Calculated properties

DFT-HSE06 gives InZr5 (P-62m) a volume of 23.0 Å³/atom. rMS-RPBEl predicts that IrCoNb10 (C2/m) has a volume of 16.8 Å³/atom. optB88-vdW predicts that YSr3O (Pm-3m) has a volume of 31.1 Å³/atom. As measured, BN (P63/mmc) has a volume of 9.04 Å³/atom (diffraction). r2SCAN+rVV10 predicts that hexagonal boron nitride (initial symmetry P63/mmc) has a volume of 8.8 Å³/atom. PET-OMat-S (machine-learned potential) predicts that CdPb2S3 (Immm) has a volume of 25.0 Å³/atom. N12 predicts that La2MgScNi4Ga4 (C2/m) has a volume of 17.8 Å³/atom. PET-OMAD-S (machine-learned potential) predicts that V2ZrN (P4/nmm) has a volume of 12.7 Å³/atom. DFT-PBEsol predicts that Cs2KAlCl6 (Fm-3m) has a volume of 29.4 Å³/atom. In experiments on CoPt3 (Pm-3m), the volume is 14.06 Å³/atom (diffraction). EAM (force field) gives CoPt3 (I4/mmm) a volume of 13.9 Å³/atom. AM05 predicts that Al3B2P5 (Imm2) has a volume of 16.5 Å³/atom. DFT-r2SCAN gives Rh2BaSb (R-3m) a volume of 24.7 Å³/atom. PET-MAD-S 1.6 (machine-learned potential) predicts that Sr2RaSe3 (P-3m1) (biaxially strained by +2% in the (11-20) plane) has a volume of 34.6 Å³/atom.